Mg$_{4}$Pt$_{2}$GaSi [P-6m2]
functional: HSE06 hybrid DFT
density of electronic states g(E) within roughly 0.2 eV on either side of the Fermi level: 0.138 states/eV per atom

NbMoAs$_{2}$ [Imm2]
functional: AM05
density of electronic states g(E) within roughly 0.2 eV on either side of the Fermi level: 0.408 states/eV per atom
mean Fermi velocity ⟨v$_{F}$⟩: 4.457 10⁵ m/s

L11 PtPd
functional: TPSS
density of electronic states g(E) within roughly 0.2 eV on either side of the Fermi level: 1.902 states/eV per atom
mean Fermi velocity ⟨v$_{F}$⟩: 3.444 10⁵ m/s

Mo$_{2}$NiRh [Pmm2], using the Mo$_{2}$IrRh cell parameters
functional: r2SCAN meta-GGA
density of electronic states g(E) within roughly 0.2 eV on either side of the Fermi level: 0.801 states/eV per atom
mean Fermi velocity ⟨v$_{F}$⟩: 3.870 10⁵ m/s
direction-averaged Drude plasma frequency: 5.254 eV
direction-averaged ρλ: 8.506 10⁻¹⁶ Ω m²

Lu3TlC [Pm-3m]
functional: LAK
density of electronic states g(E) within roughly 0.2 eV on either side of the Fermi level: 0.086 states/eV per atom

Ir$_{4}$Co [R-3m]
functional: r2SCAN meta-GGA
density of electronic states g(E) within roughly 0.2 eV on either side of the Fermi level: 0.922 states/eV per atom
DOS spin polarization near E$_{F}$: -16.05 %
maximum local spin moment: 1.959 μ_B

tetragonal perovskite SrNbO$_{3}$ [I4/mcm]
functional: HSE06 hybrid DFT
density of electronic states g(E) within roughly 0.2 eV on either side of the Fermi level: 0.231 states/eV per atom

Ru$_{2}$PtCuAl$_{2}$ [C2]
functional: HSE03+SOC
density of electronic states g(E) within roughly 0.2 eV on either side of the Fermi level: 0.388 states/eV per atom

LaRh$_{2}$B$_{2}$O [I4/mmm], +1.5% shear, axes [110] and [001]
functional: r2SCAN meta-GGA
density of electronic states g(E) within roughly 0.2 eV on either side of the Fermi level: 0.336 states/eV per atom
strain energy per atom: 0.823 meV/atom
shear component of the stress tensor: 1.383 GPa

TiIrRhPt [Pmmm], +3% uniaxial strain along [100], other dimensions held
functional: DFT-LDA
density of electronic states g(E) within roughly 0.2 eV on either side of the Fermi level: 0.562 states/eV per atom
mean Fermi velocity ⟨v$_{F}$⟩: 4.849 10⁵ m/s

Zr$_{2}$Al [I4/mcm]
functional: HISS+SOC
density of electronic states g(E) within roughly 0.2 eV on either side of the Fermi level: 0.756 states/eV per atom

Pd$_{2}$Si [Immm]
functional: DFT (PBEsol)
density of electronic states g(E) within roughly 0.2 eV on either side of the Fermi level: 0.329 states/eV per atom
mean Fermi velocity ⟨v$_{F}$⟩: 8.439 10⁵ m/s
Voigt–Reuss–Hill shear modulus: 55.43 GPa
polycrystalline Young's modulus (Hill): 151.4 GPa
direction-averaged Drude plasma frequency: 7.127 eV
bare in-plane plasma frequency ω$_{p}$,ab: 7.637 eV
observed: Pd2Si (P-62m): plasma energy = 2.8 eV (Drude fit to optical constants)

Ti$_{2}$Ru [I4/mmm]
functional: vdW-DF-cx
density of electronic states g(E) within roughly 0.2 eV on either side of the Fermi level: 0.986 states/eV per atom
mean Fermi velocity ⟨v$_{F}$⟩: 3.134 10⁵ m/s
direction-averaged Drude plasma frequency: 4.655 eV
bare in-plane plasma frequency ω$_{p}$,ab: 5.236 eV
Drude ħω_p (c-axis component): 3.191 eV
direction-averaged ρλ: 8.625 10⁻¹⁶ Ω m²

Zr$_{3}$MoRu$_{2}$ [P4/mmm]
functional: DFT (PBEsol)
density of electronic states g(E) within roughly 0.2 eV on either side of the Fermi level: 0.697 states/eV per atom

Nb2WMo [Cmm2]
functional: optB88-vdW
density of electronic states g(E) within roughly 0.2 eV on either side of the Fermi level: 0.664 states/eV per atom
mean Fermi velocity ⟨v$_{F}$⟩: 6.165 10⁵ m/s

Ga$_{3}$SbNAs$_{3}$ [Amm2]
functional: DFT-LDA
density of electronic states g(E) within roughly 0.2 eV on either side of the Fermi level: 0.351 states/eV per atom

Sn$_{5}$Ge$_{2}$Si$_{3}$ [Imm2], -2.4% isotropic strain within the (100) plane
functional: DFT (PBEsol)
density of electronic states g(E) within roughly 0.2 eV on either side of the Fermi level: 0.137 states/eV per atom
strain energy per atom: 8.308 meV/atom
mean in-plane stress σ$_{∥}$ (positive = tensile): -1.972 GPa

CrAl$_{2}$ [P6/mmm]
functional: r2SCAN+SOC
density of electronic states g(E) within roughly 0.2 eV on either side of the Fermi level: 0.614 states/eV per atom

ZrNbGeS$_{6}$ [P3m1]
functional: DFT-LDA
density of electronic states g(E) within roughly 0.2 eV on either side of the Fermi level: 0.284 states/eV per atom

Mg$_{2}$CoSn [P6$_{3}$/mmc]
functional: r2SCAN meta-GGA
density of electronic states g(E) within roughly 0.2 eV on either side of the Fermi level: 0.552 states/eV per atom

TiSi [Cmcm]
functional: AM05
density of electronic states g(E) within roughly 0.2 eV on either side of the Fermi level: 0.381 states/eV per atom
mean Fermi velocity ⟨v$_{F}$⟩: 3.355 10⁵ m/s

AuPt [P-6m2]
functional: r2SCAN+rVV10
density of electronic states g(E) within roughly 0.2 eV on either side of the Fermi level: 1.176 states/eV per atom
mean Fermi velocity ⟨v$_{F}$⟩: 3.251 10⁵ m/s

TaMoAs$_{2}$ [Imm2]
functional: AM05
density of electronic states g(E) within roughly 0.2 eV on either side of the Fermi level: 0.371 states/eV per atom
mean Fermi velocity ⟨v$_{F}$⟩: 4.560 10⁵ m/s

Hf$_{2}$GaC [P6$_{3}$/mmc]
functional: optB88-vdW
density of electronic states g(E) within roughly 0.2 eV on either side of the Fermi level: 0.293 states/eV per atom

PdNiAgIn$_{2}$ [P3m1], pressure: 12 GPa
functional: DFT (PBEsol)
density of electronic states g(E) within roughly 0.2 eV on either side of the Fermi level: 0.496 states/eV per atom
direction-averaged Drude plasma frequency: 6.544 eV
bare in-plane plasma frequency ω$_{p}$,ab: 6.965 eV
Drude ħω_p (c-axis component): 5.606 eV
direction-averaged ρλ: 8.961 10⁻¹⁶ Ω m²
ρλ perpendicular to the c-axis: 8.288 10⁻¹⁶ Ω m²

NiMgGe [P4/nmm], on the lattice of NiAlGe
functional: r2SCAN+rVV10
density of electronic states g(E) within roughly 0.2 eV on either side of the Fermi level: 0.466 states/eV per atom

ScPtZn [I4mm]
functional: HISS
density of electronic states g(E) within roughly 0.2 eV on either side of the Fermi level: 0.215 states/eV per atom
mean Fermi velocity ⟨v$_{F}$⟩: 7.597 10⁵ m/s

Fe3Al [Fm-3m], +3.6% biaxial strain in the (111) plane, other dimensions held
functional: DFT-LDA
density of electronic states g(E) within roughly 0.2 eV on either side of the Fermi level: 1.167 states/eV per atom
mean Fermi velocity ⟨v$_{F}$⟩: 2.280 10⁵ m/s
DOS spin polarization near E$_{F}$: -54.18 %
maximum local spin moment: 2.484 μ_B
observed: unstrained Fe3Al (Fm-3m): ordered moment = 2.2 μB (for Fe, Fe_I site with eight Fe neighbours, ordered compound)

AuAgIn3Sn [Pmm2], at 4.5 GPa
functional: GAM
density of electronic states g(E) within roughly 0.2 eV on either side of the Fermi level: 0.374 states/eV per atom

La$_{2}$Rh$_{4}$NiPdB$_{2}$ [I4/mmm], uniaxial strain ε = +1.5% along [001]
functional: r2SCAN meta-GGA
density of electronic states g(E) within roughly 0.2 eV on either side of the Fermi level: 0.184 states/eV per atom
strain energy per atom: 2.241 meV/atom
uniaxial stress (tension positive): 3.063 GPa

Fe$_{3}$Rh$_{4}$Ge [P4/mmm], pressure: 8 GPa
functional: AM05
density of electronic states g(E) within roughly 0.2 eV on either side of the Fermi level: 0.933 states/eV per atom
DOS spin polarization near E$_{F}$: -66.68 %
maximum local spin moment: 3.027 μ_B

TiNb$_{3}$ [P4/mmm]
functional: DFT-LDA
density of electronic states g(E) within roughly 0.2 eV on either side of the Fermi level: 1.582 states/eV per atom
mean Fermi velocity ⟨v$_{F}$⟩: 4.182 10⁵ m/s